First-principles data

compound & symmetry & case & expt. & method & remark & result \\
\hline
CuMg2GaTe4 & I-42m & - & - & vdW-DF-cx & - & mean electron mass 0.12 electron masses \\
Ag$_5$Au$_3$ & P4/mmm & on the lattice of Ag5Cu3 & - & DFT (PBEsol) & - & density of states within about 0.2 eV of the Fermi level 0.259 states/eV per atom \\
Ba$_3$SrZn$_3$Cl$_{14}$ & P31m & - & - & SevenNet-l3i5 (machine-learned potential) & - & volume 26.6 Å³ per atom \\
KSe$_3$ & C2 & - & - & DFT-LDA & doubtful: it includes the strain energy of another functional's geometry & energy of formation -0.43 eV per atom \\
ZrN$_2$O$_6$F$_2$ & P$\bar{3}$m1 & - & - & rev-vdW-DF2 & - & volume 11.9 Å³ per atom \\
Ge$_3$Si$_3$C$_2$ & Pm & +0.5% biaxial strain in the (001) plane & - & r2SCAN meta-GGA & - & longest distance from C to its first shell of neighbours 1.581 Å; strain normal to the (001) plane -0.343 % \\
Co & Fm-3m & - & net moment = 1.75 μB/atom (extrapolated to 0 K, by extrapolation from cubic alloys) & r2SCAN meta-GGA & - & net moment 1.87 μB per atom \\
Zr$_4$Ga$_3$Al & Pmm2 & - & - & r2SCAN meta-GGA & - & bulk modulus 119 GPa \\
zirconium triselenide & Cmcm & -2% biaxial strain in the (010) plane & - & r²SCAN+D3(BJ) & - & energy relative to the unstrained cell 8.453 meV/atom; mean in-plane stress, positive in tension -2.811 GPa \\
SrMg6Zn4 & P-6m2 & - & - & DFT (PBEsol) & - & bulk modulus 45 GPa \\
Sc$_2$GeO$_4$ & Fd$\bar{3}$m & at 16 GPa & - & DD-PBE0 & - & calculated smallest direct gap 3.327 eV \\
antimony triiodide & C2/m & - & SbI3 (R-3): band gap = 2.3 eV & HSE06 hybrid DFT & - & calculated smallest direct gap 2.452 eV \\
Ni$_2$ZnSn$_4$ & R$\bar{3}$m & - & - & r2SCAN meta-GGA & - & density 8.027 g/cm³; mean distance to the nearest neighbour 2.593 Å; lattice constant a 4.270 Å; lattice constant c 25.85 Å; mean distance from the Ni site to its 8 nearest neighbours 2.643 Å \\
Rh$_5$InAl$_4$ & P4/mmm & - & - & r²SCAN+rVV10 & doubtful: it includes the strain energy of another functional's geometry & energy of formation -1.03 eV per atom \\
WNi & Pmma & - & - & HSE06 hybrid DFT & - & calculated band gap 0.00 eV \\
Ge$_2$N$_2$O & Imm2 & +2% biaxial strain in the (100) plane & - & DFT-LDA & - & hole mass (harmonic mean over directions) 1.388 m_e; energy relative to the unstrained cell 6.356 meV/atom; mean in-plane stress, positive in tension 3.828 GPa \\